With PBE, we obtain for B2 GaCo (#221) (uniaxial [110] strain of -1.2%) a lowest zone-center optical phonon frequency (negative if imaginary) of 225.0 cm⁻¹.
With PBE, we obtain for Al4NP2As (#160) a lowest zone-center optical phonon frequency (negative if imaginary) of 70.38 cm⁻¹.
Calculations on spinel CdAl2S4 (Fd-3m) with PET-OMat-S (machine-learned potential) yield a lowest zone-center optical phonon frequency (negative if imaginary) of 83.90 cm⁻¹.
With MACE-MPA-0+D3(BJ) (machine-learned potential), we obtain for TiHfSr2O6 (#87) a lowest zone-center optical phonon frequency (negative if imaginary) of -37.14 cm⁻¹.
Calculations on SiGe (#164) (ε_biax = +2.4% in the (11-20) plane, all other strains zero) with GFN1-xTB (tight binding) yield a lowest zone-center optical phonon frequency (negative if imaginary) of 74.34 cm⁻¹.
Calculations on WTaSi4 (#65) (uniaxial [001] strain of -1.5%) with PBEsol yield a lowest zone-center optical phonon frequency (negative if imaginary) of 143.4 cm⁻¹.
With MACE-MPA-0 (machine-learned potential), we obtain for Zn2SeTe (#156) a lowest zone-center optical phonon frequency (negative if imaginary) of 45.87 cm⁻¹.
When LaAlO3 (perovskite, R-3c) is measured, the electronic permittivity is 4.51 (single crystal, FTIR reflectivity with factorized TO-LO fit). Calculations on LaAlO3 (lanthanum aluminate) (#140) with PBE yield a lowest zone-center optical phonon frequency (negative if imaginary) of -47.66 cm⁻¹ and an ε∞ (isotropic average) of 4.714.
Calculations on AgY (#63) with r²SCAN yield a lowest zone-center optical phonon frequency (negative if imaginary) of 88.66 cm⁻¹.
With revPBE, we obtain for CuAl2 (#164) (uniaxial [1-100] strain of +1%) a lowest zone-center optical phonon frequency (negative if imaginary) of 152.8 cm⁻¹.
Calculations on Pb2ZrTiO6 (PZT 50/50) (#123) (at the lattice parameters of Ba2ZrTiO6) with PBEsol yield a lowest zone-center optical phonon frequency (negative if imaginary) of -285.6 cm⁻¹.
With PBE+rVV10L, we obtain for hcp silver a lowest zone-center optical phonon frequency (negative if imaginary) of 67.89 cm⁻¹.
Calculations on V2TiHfN4 (#10) with GFN1-xTB (tight binding) (remark: doubtful: it relaxed to a cell whose proportions differ from the given one's by over 8%) yield a lowest zone-center optical phonon frequency (negative if imaginary) of 103.8 cm⁻¹.
Calculations on SnK4S4 (#215) with PET-MAD-S 1.6 (machine-learned potential) yield a lowest zone-center optical phonon frequency (negative if imaginary) of 64.65 cm⁻¹.
Calculations on Cd3MgZn2O6 (P31m) (+0.5% uniaxial strain along [11-20]) with r²SCAN yield a lowest zone-center optical phonon frequency (negative if imaginary) of 71.81 cm⁻¹.
With MACE-MPA-0 (machine-learned potential), we obtain for half-Heusler NiZrGe (#216) a lowest zone-center optical phonon frequency (negative if imaginary) of 207.0 cm⁻¹.
With SevenNet-l3i5 (machine-learned potential), we obtain for Mn2VTiB2 (#42) a lowest zone-center optical phonon frequency (negative if imaginary) of -150.3 cm⁻¹.
With MACE-MPA-0 (machine-learned potential), we obtain for NbCuK2O4 (#187) a lowest zone-center optical phonon frequency (negative if imaginary) of -87.45 cm⁻¹.
With PBEsol, we obtain for K3AgCr2O8 (P-3m1) a lowest zone-center optical phonon frequency (negative if imaginary) of 10.39 cm⁻¹.
Calculations on GaSr2SbO6 (#123) with PBE yield a lowest zone-center optical phonon frequency (negative if imaginary) of 82.27 cm⁻¹.
Calculations on NaI (sodium iodide) (#225) (uniaxial [111] strain of -4.5%) with PBE yield a lowest zone-center optical phonon frequency (negative if imaginary) of 102.6 cm⁻¹.
With PET-OMAD-S (machine-learned potential), we obtain for Ga4N3P (#215) a lowest zone-center optical phonon frequency (negative if imaginary) of 150.7 cm⁻¹.
Calculations on rock-salt zinc oxide (#225) (ε_biax = +1% in the (001) plane, all other strains zero) with LDA yield a lowest zone-center optical phonon frequency (negative if imaginary) of 211.9 cm⁻¹.
With MACE-MPA-0 (machine-learned potential), we obtain for CuNi5Se6 (#148) a lowest zone-center optical phonon frequency (negative if imaginary) of 59.10 cm⁻¹.
With PET-MAD-S 1.6 (machine-learned potential), we obtain for cubic perovskite potassium niobate a lowest zone-center optical phonon frequency (negative if imaginary) of -208.2 cm⁻¹.
With PET-MAD-S 1.6 (machine-learned potential), we obtain for B2 TlMg (#221) (-0.75% (001) biaxial strain) a lowest zone-center optical phonon frequency (negative if imaginary) of 146.4 cm⁻¹.
With PET-OMat-S+D3(BJ) (machine-learned potential), we obtain for Li2CdSnS4 (I-42m) a lowest zone-center optical phonon frequency (negative if imaginary) of 69.80 cm⁻¹.
With PBE+D3(BJ), we obtain for Al4TeSe2S (P3m1) a lowest zone-center optical phonon frequency (negative if imaginary) of 21.79 cm⁻¹, an ε∞ (isotropic average) of 7.114 and a directionally averaged long-wavelength refractive index of 2.667.
With LDA, we obtain for SnSiO4 (#65) (at the lattice parameters of TiSiO4) a lowest zone-center optical phonon frequency (negative if imaginary) of -57.93 cm⁻¹, an ε∞ (isotropic average) of 3.709 and a directionally averaged long-wavelength refractive index of 1.926.
Calculations on a nanosheet of InS (indium monosulfide) with MACE-MPA-0 (machine-learned potential) yield a lowest zone-center optical phonon frequency (negative if imaginary) of 48.05 cm⁻¹.
Calculations on HgCdSeTe (#160) (at 2 GPa) with PBE yield a lowest zone-center optical phonon frequency (negative if imaginary) of 21.25 cm⁻¹.
With PBEsol, we obtain for InScN2 (#166) (-1% (0001) biaxial strain) a lowest zone-center optical phonon frequency (negative if imaginary) of 136.8 cm⁻¹.